Computed values

compound  space group  case  method  remark  result  expt.
Co4Ga  I4/m  -3.6% biaxial strain in the (001) plane  PBEsol  -  energy relative to the unstrained cell 24.83 meV/atom; mean in-plane stress, positive in tension -11.30 GPa  -
GeSi5  R32, No. 155  -  PBEsol  -  formation energy 0.0 eV per atom  -
BaAg2TiTeS2Se  P1, No. 1  -  SevenNet-l3i5 (machine-learned potential)  -  formation energy -1.0 eV per atom  -
Rh3Ga  Fm-3m  -  r2SCAN  -  net magnetic moment 0.5 μB per atom  -
langasite-type Sr3Fe3Si2NbO14  -  two-up, one-down spin sequence  r2SCAN  doubtful: differences from other cells or methods may come from unequal k-meshes, smearings or other settings  largest spin moment on one atom 3.719 μB  Sr3Fe3Si2NbO14 (P321): ordered moment 3.87 μB (for Fe, 1.8 K, neutron powder diffraction)
IrCo8  I4/mmm, No. 139  -  PBEsol  doubtful  magnetocrystalline anisotropy (positive for an easy axis) 0.104 meV/atom  -
PbSnSe2  P4/mmm, No. 123  -  PET-OMAD-S (machine-learned potential)  -  volume 27 Å³ per atom  -
Mo2S3Te  -  2D form  WC  doubtful  electron affinity 4.6 eV  -
nitrogen  C2/m, No. 12  at 1.5 GPa  HLE16  -  mean electron effective mass 2.44 electron masses  -
IrPd2NiSi4  Pm, No. 6  -  optB88-vdW  doubtful: it includes the strain energy of another functional's geometry  formation energy -0.5 eV per atom  -
LaY2B6  R-3m, No. 166  +1% (0001) biaxial strain  r2SCAN  -  strain normal to the (0001) plane -0.700 %  -
NiIrPt4Al8  P2/m, No. 10  -  PET-OMat-S (machine-learned potential)  without LO-TO splitting  highest zone-center phonon frequency 394 cm⁻¹  -
Zr2BAs  Cmcm  -  r2SCAN  -  elastic Debye temperature 469.9 K  -
GdLiS2  R-3m, No. 166  in the unit cell of GdInS2  PBEsol+U+SOC  -  net magnetic moment 1.7 μB per atom  -
TiMoCN  P4/mmm  -  PET-OMAD-S (machine-learned potential)  -  formation energy -0.8 eV per atom  -
PtPd2Se6  C2/m  -  HSEsol  -  density of states within about 0.2 eV of the Fermi level 0.236 states/eV per atom  -
HfZr3Se12  Cm, No. 8  +1.5% strain applied along the [010] axis  rVV10  doubtful: the gap is so narrow that the bands may be inverted  hole mass (harmonic mean over directions) 0.433 m_e  -
Ca3PbSe4  P4/mmm, No. 123  -  vdW-DF-cx  -  mean electron effective mass 0.16 electron masses  -
Cs3ErV2O8  P-3m1, No. 164  -  PBEsol  -  volume 19 Å³ per atom  -
L12-ordered CoPt3  -  +2% biaxial strain in (110), no Poisson relaxation  r2SCAN  doubtful: the run may have ended in a false, metastable or unconverged electronic or spin state  net magnetic moment 0.8 μB per atom  unstrained Co0.25Pt0.75 (Pm-3m): saturation moment per atom 0.61 μB
YIn5AlN7  R3m, No. 160  -1% (0001) biaxial strain  r2SCAN  -  strain normal to the (0001) plane 0.504 %  -
KTi2NbO6  C2/m, No. 12  -  r2SCAN  -  density 4.162 g/cm³; mean distance to the nearest neighbour 1.969 Å; lattice constant a 14.59 Å; lattice constant b 5.438 Å; lattice constant c 7.578 Å; β of the conventional cell 120.8 °  -
Ba4Hf3RuO12  P4/mmm, No. 123  -  PBEsol+DMFT  -  largest lasting moment of a d shell in the paramagnet 1.466 μB; largest instantaneous moment of a d shell 1.950 μB; mass enhancement of the quasiparticles 3.558  -
Ba2LiAg3In4  P-4m2  -  r2SCAN  -  formation energy -0.4 eV per atom  -